First-principles data

| Formula | Space group | Theory | Cell volume per atom [A^3/atom] | experiment |
|---|---|---|---|---|
| YSi5 | P-3m1 | r²SCAN | 20 | - |
| Ti2CuN3 | R-3m | r²SCAN | 11 | - |
| rocksalt CrTe | - | r²SCAN+rVV10 | 23 | CrTe (P63/mmc): volume 21.31 Å³/atom (diffraction) |
| NbZrSi2 | P-6m2 | r²SCAN | 18 | - |